Simulation summary

Task: estimate the HSE06 + SOC result for hole transport in Rh2ZnSe4 (Fd-3m, No. 227).
Answer: Seebeck coefficient at 300 K (doping 1e+18 per cm³) 716 μV/K, Seebeck coefficient at 300 K (doping 1e+19 per cm³) 518 μV/K, Seebeck coefficient at 300 K (doping 1e+20 per cm³) 318 μV/K and Seebeck coefficient at 300 K (doping 1e+21 per cm³) 115 μV/K

Q: What does r2SCAN+rVV10 give for Ba4OBr6 (P63mc, No. 186)?
A: The formation energy is -2.68 eV per atom.

Q: What does DFT (r2SCAN) give for AlCoMn2 (F-43m, No. 216)?
A: The magnetic moment is 0.49 μB per atom.
In the lab, it shows a saturation moment per atom of 0.5 μB (inverse Heusler).

Q: What does DFT (r2SCAN) give for Sc3AsSe2 (Immm, No. 71)?
A: The rms displacement at 298 K (Se, a) is 0.080 Å, the rms displacement at 298 K (Se, b) is 0.077 Å and the rms displacement at 298 K (Se, c) is 0.079 Å.

Task: estimate the DFT (r2SCAN) result for lead metaantimonate (P-31m, No. 162) (at a temperature of 600 K).
Answer: median free path (heat carriers) 4.3 nm, median speed (heat carriers) 2.2 km/s and median lifetime (heat carriers) 1.6 ps

Q: What does DFT (r2SCAN) give for Au3SnP7 (P21/m) (at 600 K)?
A: The frequency below which heat is carried in 100 nm grains (50%) is 39 cm-1 and the frequency below which heat is carried in 100 nm grains (90%) is 275 cm-1.

Q: What does DFT (r2SCAN) give for L12 Ga3Sc (Pm-3m, No. 221)?
A: The electron phonon coupling lambda is 0.57, the three lowest branches share of lambda is 31 %, the superconducting temperature is 2.3 K, the superconducting temperature anisotropic is 2.3 K, the superconducting temperature by McMillan's formula is 2.6 K and the superconducting temperature by Allen and Dynes formula is 2.7 K.
Measurements on it find an electron–phonon coupling constant of 0.45 (by McMillan's formula, inverted McMillan formula from Tc and the Debye temperature) and a superconducting temperature of 2.1 K (give or take 0.2, by magnetisation, heat capacity and resistivity, on a single crystal).

Task: estimate the DFT (r2SCAN) result for InAu2Y2 (P4/mbm, No. 127).
Answer: plasma energy (a) 3.0 eV and plasma energy (c) 5.5 eV

Task: estimate the DFT (r2SCAN) result for cubic yttrium oxyfluoride (F-43m, No. 216) (at a temperature of 600 K).
Answer: median free path (heat carriers) 9.0 nm, median speed (heat carriers) 3.8 km/s and median lifetime (heat carriers) 2.1 ps

Task: estimate the DFT (r2SCAN) result for Zn2MgBaF8 (P-1, No. 2).
Answer: highest polar longitudinal frequency 554 cm-1

Task: estimate the r2SCAN+U+rVV10 and HSE06 result for Co(AsF6)2 (P-1).
Answer: highest polar longitudinal frequency 791 cm-1

Q: What does HSE06 + SOC give for hole transport in scandium sesquisulfide (C2/c, No. 15)?
A: The Seebeck coefficient at 900 K (doping 1e+18 per cm³) is 686 μV/K, the Seebeck coefficient at 900 K (doping 1e+19 per cm³) is 489 μV/K, the Seebeck coefficient at 900 K (doping 1e+20 per cm³) is 303 μV/K and the Seebeck coefficient at 900 K (doping 1e+21 per cm³) is 158 μV/K.